We ran HSEsol on MgO(110) (Fm-3m, #225) (4.5 Å thick film) and found that its calculated Eg^dir is 2.593 eV. In experiments on bulk MgO (rock-salt, Fm-3m), the band gap is 7.8 eV (approximate).
When ordered ZnS0.5Se0.5(010) (Cm, #8) (9.7 Å thick film) is calculated with PBE0@PBE, the calculated Eg^dir is 4.068 eV.
When an atomically thin sheet of BN (P-6m2, #187) (4 ML) is calculated with HSE06, the calculated Eg^dir is 5.841 eV. In the lab, BN (hexagonal layered, P63/mmc) shows a smallest direct gap of 6.36 eV (film, 300 K, photocurrent excitation spectroscopy).
We ran HSE06 on an atomically thin sheet of CdCl2-type CdBr2 (R-3m, #166) (3 ML) and found that its calculated Eg^dir is 4.184 eV. When bulk CdBr2 (R-3m) is measured, the optical gap is 4.96 eV (lowest exciton absorption band).
We ran HSE06 on BaTe3(100) (P-421m, #113) (7.9 Å thick film) and found that its calculated Eg^dir is 1.732 eV.
When an atomically thin sheet of 1T-SnSe2 (2 ML) is calculated with PBE+D3(BJ), the calculated Eg^dir is 0.922 eV. When bulk SnSe2 (CdI2 type, P-3m1) is measured, the smallest direct gap is 1.97 eV (single crystal, 77 K, allowed direct transitions, optical absorption edge).
We ran r2SCAN on Al2GaSb3 (Imm2, #44) and found that its calculated Eg^dir is 1.400 eV.
When the (001) surface of scheelite-type PbWO4 (I41/a) (8.7 Å film) is calculated with HSE06@PBE, the calculated Eg^dir is 4.309 eV. Experimentally, bulk PbWO4 (I41/a) has an optical gap of 4.3 eV (exciton peak from polarized reflectivity).
When SnGe2N4(010) (P21/m, #11) (8.1 Å thick film) is calculated with PBE+D3 (remark: doubtful: the gap is so narrow that the bands may be crossed or inverted), the calculated Eg^dir is 0.142 eV.
We ran HSE06@PBE on GaAsP2Se6 (R3, #146) and found that its calculated Eg^dir is 1.359 eV.
We ran PBE on the (11-20) surface of wurtzite InAs (P63mc) (8.7 Å film) and found that its calculated Eg^dir is 1.014 eV. Experiment gives InAs (wurtzite, P63mc) a band gap of 0.48 eV (nanostructure, 10 K, polarized photocurrent spectroscopy).
We ran HSEsol on GeSc2Se2Te2 (Imm2) and found that its calculated Eg^dir is 0.918 eV.
When γ-TaNO(001) (6.4 Å thick film) is calculated with rev-vdW-DF2, the calculated Eg^dir is 2.006 eV. Experimentally, bulk TaNO (C2/m) has a smallest direct gap of 2.59 eV (powder, optical).
When ordered CdSe0.5Te0.5 (R3m, #160) is calculated with HSE06@PBE, the calculated Eg^dir is 0.939 eV.
We ran r2SCAN+rVV10 on Ga3As2Sb (Imm2, #44) and found that its calculated Eg^dir is 0.149 eV.
When ordered Ba0.5Sr0.5Cl2(101) (P4/mmm, #123) (8.2 Å thick film) is calculated with HSE06@PBE, the calculated Eg^dir is 6.507 eV.